{"compound": "Cl5 Cs3 Tl2", "space_group": "P4/mmm", "method": "hybrid DFT (HSE06)", "theoretical band gap [eV]": 3.8}
{"compound": "Cr2 Mg1 Mn2 O8", "space_group": "Imm2", "method": "r2SCAN+U", "theoretical band gap [eV]": 1.4}
{"compound": "wurtz-kesterite Li2ZnSnS4", "experimental value": "band gap 2.87 eV (powder, diffuse reflectance)", "method": "r2SCANh", "theoretical band gap [eV]": 3.4}
{"compound": "Co1 Nb1 O4", "space_group": "I4_1md", "method": "hybrid DFT (HSE06)", "theoretical band gap [eV]": 3.3}
{"compound": "Ni1 O5 Rb3 Te1", "space_group": "P-1", "method": "DFT (r2SCAN)", "theoretical band gap [eV]": 0.1}
{"compound": "As1 Cs1 Zn1", "space_group": "Cmcm", "method": "hybrid DFT (HSE06)", "theoretical band gap [eV]": 1.2}
{"compound": "Os1 P1 S1", "space_group": "P2_1/c", "method": "DFT-PBE", "theoretical band gap [eV]": 1.4}
{"compound": "CaHSI", "space_group": "P63mc", "method": "DD-RSH-CAM with spin-orbit coupling", "theoretical band gap [eV]": 5.8}
{"compound": "PdBe5", "space_group": "F-43m", "method": "DFT (r2SCAN)", "theoretical band gap [eV]": 0.0}
{"compound": "Ar2 K2 Pt1 S2", "space_group": "Cmmm", "method": "DFT (r2SCAN)", "theoretical band gap [eV]": 1.3}
{"compound": "Lu2 Mg5 S8", "space_group": "Immm", "method": "hybrid DFT (HSE06)", "theoretical band gap [eV]": 3.2}
{"compound": "La2CrO6", "space_group": "I-42m", "experimental value": "La2CrO6 (C2/c): band gap 2.39 eV (powder, diffuse reflectance absorption edge)", "method": "hybrid DFT (HSE06)", "theoretical band gap [eV]": 3.7}
{"compound": "Hf1 O4 Sr2", "space_group": "Pbam", "method": "hybrid DFT (HSE06)", "theoretical band gap [eV]": 5.0}
{"compound": "Ba1 C2 O6 Zn1", "space_group": "P2_12_12_1", "method": "r2SCANh", "theoretical band gap [eV]": 5.9}
{"compound": "Li3CaSiN3", "space_group": "C2/m", "method": "DFT (r2SCAN)", "theoretical band gap [eV]": 3.6}
{"compound": "BaAl(BO3)F2", "space_group": "P-62c", "experimental value": "optical gap 7.52 eV (UV absorption edge)", "method": "hybrid DFT (HSE06)", "theoretical band gap [eV]": 8.3}